Computed values

compound	space group	system	method	average volume per atom [Å^3/atom]	experiment
tetragonal BaTiO<sub>3</sub>	-	-	MACE-MPA-0 (machine-learned potential)	13.4	volume = 12.86 Å³/atom (diffraction)
Li2Si2O5	Ccc2	+2% biaxial strain in the (001) plane	DFT (PBEsol)	11.7	unstrained Li2Si2O5 (Ccc2): volume = 11.23 Å³/atom (293 K, diffraction)
B2 YZn	Pm-3m, No. 221	-	MS2	22.3	volume = 22.90 Å³/atom (diffraction)
NbZr2O6	Immm	-2.4% biaxial strain in the (001) plane	LAK	10.9	-
Ta6ZrSiC4	P-6m2	-	MACE-MPA-0 (machine-learned potential)	13.5	-
tetragonal Ni<sub>9</sub>Ga<sub>3</sub>C	P4/mmm, No. 123	biaxially strained by -1.5% in the (001) plane	DFT (PBE)	11.2	-
rhombohedral CdZnSeTe	R3m, No. 160	-	Stillinger-Weber (force field)	28.1	-
trigonal Ga<sub>3</sub>PBiSb	P3m1, No. 156	-	DFT (PBEsol)	26.6	-
ZrTa2C3	P-3m1	-	DFT (PBEsol)	11.5	-
monoclinic Au<sub>2</sub>CuSn	C2/m, No. 12	under 0.5 GPa pressure	DFT (PBE)	18.5	-
Cu2O	Pn-3m	+0.8% biaxial strain in the (001) plane	RPBE	14.0	unstrained Cu2O (Pn-3m): volume = 12.97 Å³/atom (diffraction)
monoclinic TiIr<sub>3</sub>O<sub>8</sub>	C2/m, No. 12	uniaxially strained by +1.2% along [010]	DFT (PBE)	10.9	-
triclinic barium lanthanum ruthenium oxide Ba2LaRuO6	P-1	-	SevenNet-0 (machine-learned potential)	16.1	volume = 15.59 Å³/atom (diffraction)
MoFe2Al	I4/mmm	+2.25% biaxial strain in the (001) plane	DFT (PBEsol)	12.5	-
WC-type MoN	-	-	BLYP	10.7	MoN (P63mc): volume = 10.01 Å³/atom (diffraction)
monoclinic Sn<sub>4</sub>Se<sub>3</sub>Te	Pm, No. 6	-	rev-vdW-DF2	28.6	-